* Rh2O3 in R-3c: DFT-LDA atomic volume 10 Å^3/atom
* Cu2MnIn in Fm-3m: DFT (PBEsol) atomic volume 14 Å^3/atom [experimental value: volume 14.80 Å³/atom (diffraction)]
* InAs: r2SCAN+D4 longitudinal wave velocity v_l 4.19 km/s, transverse sound velocity v_t 2.28 km/s, Debye temperature 246 K [experimental value: longitudinal speed of sound 4.28 km/s, transverse speed of sound 2.35 km/s, Debye temperature 249 K (bulk value)]
* spinel CoCr2O4: PBEsol+U (remark: of the electrons alone, at long wavelengths, on the crystal relaxed again in that, with a U of 3.32 eV on Co and 2.8 eV on Cr) index of refraction (n) 2.47, optical birefringence 0.000
* CrOCl in Pmmn: revPBE+D3 compression modulus 44 GPa [experimental value: bulk modulus 29 GPa (orthorhombic FeOCl-type layered ambient phase, single crystal, single-crystal x-ray diffraction in diamond anvil cell)]
* cubic KMnF3: MS2 elastic modulus C33 123 GPa, elastic modulus C44 24.1 GPa, elastic modulus C66 24.1 GPa [experimental value: C44 25.6 GPa (cubic, single crystal, Brillouin scattering)]
* Be3Mn4Si3O12S in P-43n: r2SCAN+U compression modulus 121 GPa [experimental value: bulk modulus 111 GPa (helvite, single crystal, single-crystal compression)]
* cubic BaF2 in Fm-3m: revPBE static ε_r 10 [experimental value: static permittivity 7.32 (fluorite, 298 K)]
* sigma-Ta2Al in P42/mnm: r2SCAN+rVV10 formation energy per atom -0.3 eV atom⁻¹ [experimental value: formation enthalpy -34.2 kJ/mol (298 K, Knudsen effusion mass spectrometry)]
* perovskite KMgF3 in Pm-3m: BLYP (remark: without LO-TO splitting) highest optical phonon frequency at Γ 406 cm^-1 [experimental value: highest zone-centre phonon 498 cm⁻¹ (cubic perovskite, highest of three infrared-active f1u modes, infrared absorption)]
* filled skutterudite PrFe4P12: rVV10 elastic modulus C33 295 GPa, elastic modulus C44 108 GPa, elastic modulus C66 108 GPa
* CeSn3 in Pm-3m: HSE06 hybrid DFT unit cell dimension a 4.746 angstrom [experimental value: a = 4.721 Å (powder, 293 K, X-ray diffraction)]
* rock-salt SrO in Fm-3m: optB86b-vdW elastic modulus C33 183 GPa, elastic modulus C44 53.4 GPa, elastic modulus C66 53.4 GPa [experimental value: C44 55.6 GPa (rocksalt)]
* zincochromite (ZnCr2O4): DFT (PBE) formation energy per atom -1.9 eV atom⁻¹ [experimental value: formation enthalpy -1554 kJ/mol (298 K)]
* LaAu in Pnma: r2SCAN+D3 formation energy per atom -0.9 eV atom⁻¹
* cubic NbC: r2SCAN-L atomic volume 11 Å^3/atom [experimental value: volume 11.16 Å³/atom (diffraction)]